First-principles data

PET-OMat-S (machine-learned potential) gives a neutral N vacancy (site 1 of 2) in Hf4CN2 in I-4m2 (35-atom cell, from the pure elements) a defect formation energy of 3.72 eV.

PBE predicts that a Pt(Ag) center in Heusler LiAg2Sn (substituted fraction x = 1/16) has a density of states within about 0.4 eV of the Fermi level of 0.259 states/eV per atom.

When Fe (Im-3m) is measured, the saturation moment per atom is 2.22 μB (magnetization). LAK predicts that bcc Fe in Im-3m has a net moment of 2.65 μB/atom.

r²SCAN gives ordered AlTa0.25Nb0.75O4 in No. 71 a lattice constant a of 6.380 Å, a lattice constant b of 6.492 Å and a lattice constant c of 11.95 Å.

PBE gives the (0001) surface plane of hexagonal lanthanum oxide in No. 164 (t_film = 18.1 Å) (remark: doubtful: it includes the strain energy of another functional's geometry) a surface energy of 0.59 J/m2.

PW91 predicts that Zn substituting for Cu in delafossite LaCuO2 in R-3m (25% Zn) (remark: doubtful: a missing or small moment may come from starting with too little spin, or none) has a net spin moment of the cell of 0.000 μB and a largest spin moment on one atom of 0.000 μB.

PBEsol predicts that the (110) surface plane of rutile iridium oxide (t_film = 6.3 Å) has a surface energy of 1.66 J/m2.

SCAN predicts that a neutral V(As) center (next to 3 Ga and 1 In) in ordered In0.5Ga0.5P0.5As0.5 in No. 156 (32-atom host supercell, chemical potentials taken from the elemental phases) (remark: doubtful: it includes the strain energy of another functional's geometry) has a defect formation energy of 3.25 eV.

PBEsol predicts that the (11-20) surface of GaBAsSb in R3m (5.8 Å film) has a mean distance to the nearest neighbour of 2.195 Å, a distance between the film's outermost nuclei of 4.472 Å and a shortest distance between two atoms of 2.014 Å.

PBEsol gives a (110) film of VPtSi (about 8 Å thick (on the ordered crystal's own axes), with Pb for the outermost Si) a work function of 4.46 eV.

SevenNet-l3i5+D3(BJ) (machine-learned potential) gives In6Se5S in No. 8 an energy of formation of -0.51 eV/atom.

r²SCAN predicts that Y3Sc2InP6 in P3m1 has a lattice constant a of 3.922 Å and a lattice constant c of 19.11 Å.